- InAl4N3As2 in R3m, on the lattice of InGa4N3As2: r2SCAN mean distance to the closest neighbouring atom 2.035 Å, mean distance between the Al site and its first-shell neighbors 2.052 Å
- monoclinic Ca4P2ClBr in P2/m: WC (remark: doubtful) electron effective mass 0.47 m0
- gupeiite (Fe3Si), uniaxial strain ∥ [110]: -1.2%: PBEsol cell volume per atom 10.5 Å³ per atom; vs measured: unstrained Fe3Si (Fm-3m): volume 11.34 Å³/atom (diffraction)
- tetragonal BaMgInSn2 in I-4m2: SevenNet-0 (machine-learned potential) enthalpy of formation -0.48 eV/atom